RbInS2 (space group I-42d), at 4.5 GPa | GW (G0W0@PBE) | theoretical bandgap energy: 3.11 eV
Ta2Br (space group C2/m), on the lattice of Ta2Cl | DFT-r2SCAN | electronic DOS in a window of about ±0.2 eV centered on the Fermi energy: 0.632 states/eV per atom | mean magnitude of the group velocity on the Fermi surface: 4.334 10⁵ m/s
Zr$_3$Si$_5$C$_8$ (space group P3m1), uniaxial strain ε = -1% along [0001] | DFT-PBE | avg. transverse strain ε$_T$: 0.224 %
LiH (space group Fm$\bar{3}$m), -3.6% (111) biaxial strain | DFT-r2SCAN | theoretical minimum direct band gap: 3.590 eV
SnRu$_3$C (space group Pm$\bar{3}$m) | optB86b-vdW | electronic DOS in a window of about ±0.2 eV centered on the Fermi energy: 0.326 states/eV per atom
YK$_2$Te$_2$F (space group Cmmm) | BLYP | theoretical minimum direct band gap: 1.386 eV
ZnCdMg$_2$Te$_4$ (space group Pm) | DFT-r2SCAN | conduction-band effective mass: 0.17 m_e
hexagonal Laves phase Fe$_2$Nb | RPBE | electronic DOS in a window of about ±0.4 eV centered on the Fermi energy: 1.308 states/eV per atom | spin polarisation in the vicinity of the Fermi level: -5.28 % | maximum site-projected spin moment: 1.574 μB
AgCdCoF6 (space group P-31c) | PBE+U | formation energy from the elements: -2.05 eV atom⁻¹
corundum-type In$_2$O$_3$ | PBEsol+D3 (remark: doubtful: it includes the strain energy of another functional's geometry) | E − E(Ia$\bar{3}$): 19.91 meV atom⁻¹
Ga$_2$PAs (space group P3m1) | DFT (LDA) | mean atomic volume: 20.9 Å³/atom
AuSb2GaTe5 (space group P-3m1) | rVV10 | unit-cell parameter a: 4.327 Å | lattice parameter c: 33.68 Å | mass density: 6.982 g/cm^3 | average nearest-neighbour interatomic distance: 3.014 Å | minimum distance from Te to its nearest neighbors: 2.922 Å | longest Te bond length in the first coordination shell: 3.237 Å
Zn$_3$Mg$_4$O$_7$ (space group C2/m), C2/m site ordering, fraction of unlike pairs = 43% | MACE-MPA-0 (machine-learned potential) | mean atomic volume: 9.9 Å³/atom
Ga$_5$PAs$_3$Sb (space group Cm) | PBE+D3(BJ) | mean atomic volume: 23.6 Å³/atom
A7 Sb | DFT-PBEsol (remark: without LO-TO splitting) | highest-frequency Γ mode without LO–TO splitting: 137 1/cm [measured: highest zone-centre phonon = 149.2 cm⁻¹ (rhombohedral beta-phase (grey arsenic type), Raman spectroscopy)]
antiperovskite Sc3AlC (space group Pm-3m), on the lattice of Sc3GaC | DFT-PBE | average nearest-neighbour interatomic distance: 2.427 Å | mean Al-site bond distance (CN = 12): 3.170 Å